PET-OMat-S (machine-learned potential) run on Sc2YGaN4 (R3m, No. 160) finished: volume = 11.9 Å³/atom
HSE run on Ba3Li2Zn (P4/mmm, No. 123) finished: bulk modulus = 12 GPa
HSE run on Na2CuPS4 (I-4, No. 82) (remark: doubtful: it includes the strain energy of another functional's geometry) finished: formation energy = -0.77 eV/atom
LDA (VWN) run on AlTaW4 (Cmmm, No. 65) finished: density of states within about 0.2 eV of the Fermi level = 0.891 states/eV per atom
MS-PBEl run on WMoRu4Ir2 (Amm2) finished: calculated band gap = 0.00 eV
optB88-vdW run on La2Y2PSbBi2 (P2/m, No. 10) (remark: doubtful: it includes the strain energy of another functional's geometry) finished: energy of mixing from La4PSbBi2 and Y4PSbBi2 in the P2/m structure = 21.27 meV/atom
r²SCAN run on Mo2S2SeTe (P3m1) (remark: doubtful: it includes the strain energy of another functional's geometry) finished: formation energy = -0.49 eV/atom
HSE run on IrPt2Al2 (P-3m1, No. 164) finished: elastic constant C33 = 324.8 GPa, elastic constant C44 = 87.84 GPa, Poisson's ratio (Hill average) = 0.306, longitudinal speed of sound in a polycrystal = 4.820 km/s, transverse speed of sound in a polycrystal = 2.549 km/s, elastic Debye temperature = 343.9 K
r2SCAN+SOC run on Sr4Ga2Al (R-3m) finished: density of states within about 0.2 eV of the Fermi level = 0.744 states/eV per atom
GGA-PBEsol run on Ti7InN2 (Fm-3m) finished: volume = 14.2 Å³/atom
GGA-PBEsol run on Cs3Rb3ZnHg2Te3 (Imm2, No. 44) finished: highest zone-centre vibration of the computed cell = 81.34 cm⁻¹, energy of mixing from CsRbHgTe and CsRbZnTe in the F-43m structure = 0.038 meV/atom
PET-OMat-S (machine-learned potential) run on ZrTaPd10 (C2/m, No. 12) finished: volume = 15.8 Å³/atom
DFT-LDA run on Bi2O2S (Pnnm, No. 58), uniaxially strained by +1% along [001] (remark: doubtful) finished: energy relative to the unstrained cell = 0.742 meV/atom, uniaxial stress, positive in tension = 1.372 GPa
HSE run on Li2MgCdSb2 (P-4m2) finished: calculated smallest direct gap = 1.619 eV
HSE run on Mn2AlGe (I4mm), +2% uniaxial strain along [110] finished: volume = 13.3 Å³/atom
HSE run on Ga2Sb (P63/mmc), +1.2% uniaxial strain along [0001] (remark: doubtful) finished: energy relative to the unstrained cell = 1.095 meV/atom
PET-OMAD-S (machine-learned potential) run on HfTiB4 (P6/mmm, No. 191) finished: bulk modulus = 225 GPa
GGA-PBEsol run on InGaAl2P4 (Amm2, No. 38) finished: formation energy = -0.43 eV/atom
r²SCAN run on YCuSe2 (C2/m) finished: static dielectric constant = 14.3
r²SCAN run on Mn2AlB2 MAB phase, uniaxially strained by -1% along [100] finished: calculated band gap = 0.00 eV; vs experiment: unstrained Mn2AlB2 (Cmmm): band gap 0 eV (metallic, no gap)
r2SCAN+D3(BJ)-ATM run on Sr2TlTaO6 (Fm-3m, No. 225) finished: volume = 14.3 Å³/atom
r²SCAN run on tetragonal Bi2Pd finished: volume = 25.2 Å³/atom; vs experiment: volume 24.46 Å³/atom (diffraction)
DFT-LDA run on LuScSe2BrCl (Pmm2, No. 25) finished: bulk modulus = 31 GPa
SevenNet-0 (machine-learned potential) run on Ba4MgSn (P4/mmm, No. 123) (remark: without LO-TO splitting) finished: highest zone-center phonon frequency = 150 cm-1
PET-MAD-S 1.6 (machine-learned potential) run on ZrPdCuSn (F-43m, No. 216) finished: volume = 17.2 Å³/atom
r²SCAN run on Cu2ScGaSe4 (I-42m, No. 121) finished: formation energy = -0.85 eV/atom
GGA-PBEsol run on NiTeSe (P3m1, No. 156), cell parameters taken from PdTeSe finished: phonon-limited resistivity at 300 K = 30.6 μΩ cm
HSE03 run on PbFe2S4 (I4/m, No. 87) finished: volume = 23.9 Å³/atom
SCAN+rVV10 run on MnRuNiAl (F-43m, No. 216), uniaxially strained by +1.5% along [001] finished: volume = 12.5 Å³/atom
r²SCAN run on HfZr3Ru4Sb4 (P-43m, No. 215) finished: density of states within about 0.4 eV of the Fermi level = 1.047 states/eV per atom, highest zone-centre vibration of the computed cell = 206.1 cm⁻¹, energy of mixing from HfRuSb and ZrRuSb in the F-43m structure = -0.211 meV/atom
HISS run on Mg6HfO8 (Fm-3m, No. 225) finished: mean electron effective mass = 0.39 m_e
MACE-MPA-0+D3(BJ) (machine-learned potential) run on Ga2BP3 (Imm2, No. 44) finished: volume = 16.9 Å³/atom